Calculated properties

According to r2SCAN+U, Li2MoF5 in C2/m has a site magnetic moment (max.) of 1.70 μ_B, a saturation magnetisation μ_0M_s of 0.00 T and a FM stabilisation energy against the most favourable competing order of -54 meV per magnetic atom. At the r2SCAN+rVV10 level, RbF3 in R-3m shows a calculated bandgap energy of 2.78 eV. At the HSEsol level, Cs2TlYI6 in Fm-3m shows a calculated min. direct gap of 3.73 eV, a calculated Eg (with SOC) of 3.40 eV, a crystal density of 4.42 g/cc and an energy relative to competing phases of 37 meV per atom. According to r2SCAN+rVV10, Mn2CrSbO6 in R3 has a calculated bandgap energy of 1.59 eV. At the DFT-r2SCAN level, lithium selenide (Li2Se) in F-43m shows a magnetic moment per atom of 0.00 Bohr magnetons per atom. At the DFT-HSE06 level, K3ReO2(CN)4 in P-1 shows a calculated bandgap energy of 3.93 eV. At the DFT-r2SCAN level, Mn3Ag3SbAs2 in P-62m shows an E_f of -0.07 eV/atom. At the DFT-r2SCAN level, NaTl2CuS2 in P-4m2 shows a magnetic moment per atom of 0.00 Bohr magnetons per atom. According to DFT-HSE06, layered antiperovskite Na4OI2 has a calculated bandgap energy of 3.74 eV. According to HSE06+D3, (C12H8Cl)Cl in P-1 has a mean atomic volume of 10.8 A^3/atom. Measurements on it find a volume of 10.75 Å³/atom (125 K, diffraction). At the r2SCAN+U level, Cs3Ni2O5 in C2/m shows an E_f of -1.13 eV/atom. At the r2SCAN+rVV10 level, Ba3CeSe7 in Imm2 shows an E_f of -1.86 eV/atom. At the DFT-PBE level, thallium tetrafluoroaluminate (TlAlF4) in I4/mcm shows a magnetic moment per atom of 0.00 Bohr magnetons per atom. According to r2SCAN+rVV10, KTl2NbTe4 in I-42m has an E_f of -0.57 eV/atom. At the DFT-r2SCAN level, CsSrTeCl in P4/nmm shows a mean atomic volume of 39.4 A^3/atom. According to DFT-r2SCAN, CoIn3 in P4_2/mnm has a calculated bandgap energy of 0.00 eV. At the r2SCAN+rVV10 level, NaIn3S4 in I422 shows a magnetic moment per atom of 0.00 Bohr magnetons per atom. According to r2SCANh, Mg2ZnBe2Se5 in C2 has a mean atomic volume of 21.6 A^3/atom. At the r2SCAN+rVV10 level, SrBiO2Cl in I4mm shows a magnetic moment per atom of 0.00 Bohr magnetons per atom. According to DFT-r2SCAN, CsAgH2 in C2/c has an E_f of -0.13 eV/atom. At the HSEsol level, RbLaSe2 in R-3m shows a calculated bandgap energy of 2.92 eV. According to DFT-r2SCAN, BaYCuSe3 in Cmcm has a mean atomic volume of 25.9 A^3/atom. According to DFT-r2SCAN, PdHgSn in F-43m has a calculated bandgap energy of 0.00 eV. According to GW (G0W0@r2SCAN), boron phosphate (BPO4) in C222_1 has a calculated bandgap energy of 10.69 eV.